{"formula": "rutile GeO2", "sg": "P42/mnm", "observed": "band gap 4.68 eV (rutile, 10 K, optical absorption)", "xc": "DFT (LDA)", "computed max. energy gap near EF [eV]": 1.731, "computed HOMO-LUMO energy gap ΔEHL [eV]": 1.731}
{"formula": "SrTiO3", "sg": "Pm", "observed": "SrTiO3 (perovskite): band gap 3.2 eV (indirect, approximate)", "xc": "HSE03", "computed max. energy gap near EF [eV]": 3.189, "computed HOMO-LUMO energy gap ΔEHL [eV]": 3.189}
{"formula": "SnSi5C6", "sg": "Cm", "case": "germanium substituting for silicon (GeSi) (site 1 of 5), 1-in-10 replacement", "xc": "SCAN", "computed max. energy gap near EF [eV]": 1.270, "computed HOMO-LUMO energy gap ΔEHL [eV]": 1.270}
{"formula": "HgMgS2", "sg": "P3m1", "case": "neutral S vacancy (next to 3 Hg and 1 Mg), 36-atom cell", "xc": "DFT-PBEsol", "computed max. energy gap near EF [eV]": 1.245, "computed HOMO-LUMO energy gap ΔEHL [eV]": 1.245}